First-principles data

Calculations on ordered PbS0.2Se0.6Te0.2 (space group #107) (-2.25% uniaxial strain along [001], other dimensions held) with HSE06 yield an average distance from each atom to its closest neighbor of 2.982 Å, a min. Te–1NN distance of 3.113 Å and a largest Te–ligand distance in the first coordination shell of 3.225 Å.
Calculations on TiNbSe4 (space group P2/m) with rVV10 yield an electronic density of states near the Fermi level (within about 0.2 eV) of 0.541 states/eV per atom.
Calculations on SnGaZn2Au4La2 (space group #21) with MACE-MPA-0 (machine-learned potential) yield a cell volume per atom of 22.2 Å^3/atom.
Calculations on FeNb5 (space group #123) (-0.8% biaxial strain in the (001) plane) with MEAM (force field) (remark: without LO-TO splitting) yield a maximum zone-center phonon frequency (no LO-TO splitting) of 221 1/cm.
Calculations on Ca2MgN6C6O6 (space group R-3) with r2SCAN yield a softest optical mode frequency at q = 0 (negative if unstable) of 122.2 1/cm.
Calculations on Cd3Hg2STe4 (space group Imm2) with r2SCAN yield a softest optical mode frequency at q = 0 (negative if unstable) of 15.98 1/cm, an isotropic average of the lattice thermal conductivity tensor at room temperature of 0.910 W/(m·K) and a κl,avg (300 K, no isotope scattering) of 0.915 W/(m·K).
Calculations on SnCa2O4 (space group #55) (at 6 GPa) with PET-OMat-S+D3(BJ) (machine-learned potential) yield a cell volume per atom of 12.6 Å^3/atom. Experiment gives SnCa2O4 (Pbam) at ambient pressure a volume of 13.02 Å³/atom (diffraction).
Calculations on CdBa2TeO6 (space group #148) (+3.6% biaxial strain in the (0001) plane) with SevenNet-0+D3(BJ) (machine-learned potential) yield a ΔE vs. the undeformed cell of 20.63 meV/atom and an average in-plane stress (tensile positive) of 5.997 GPa.
With PBEsol, we obtain for BaScLiSSe2 (space group Cmcm) (+2% biaxial strain in the (100) plane) a ΔE vs. the undeformed cell of 5.886 meV/atom and an average in-plane stress (tensile positive) of 2.038 GPa.
With rVV10, we obtain for Ti2HfSe6 (space group #148) (remark: without LO-TO splitting) a maximum zone-center phonon frequency (no LO-TO splitting) of 255 1/cm.
With AM05, we obtain for full-Heusler SnPd2Y (at 5 GPa) (remark: without LO-TO splitting) a maximum zone-center phonon frequency (no LO-TO splitting) of 188 1/cm.
Calculations on TaLiO3 (space group #221) with PBEsol (remark: without LO-TO splitting) yield a maximum zone-center phonon frequency (no LO-TO splitting) of 604 1/cm.